With PET-OMat-S+D3(BJ) (machine-learned potential), we obtain for MoSTe (Cm, No. 8) (remark: without LO-TO splitting) a highest phonon wavenumber at q = 0 (without LO–TO splitting) of 417 cm-1.
Calculations on potassium hexafluorobromate(V) (KBrF6) (R-3, No. 148) (at the lattice parameters of KClF6) with DFT (r2SCAN) (remark: without LO-TO splitting) yield a highest phonon wavenumber at q = 0 (without LO–TO splitting) of 567 cm-1. Experimentally, unstrained KBrF6 (R-3) has a highest zone-centre phonon of 566 cm⁻¹ (powder, Raman spectroscopy at room temperature).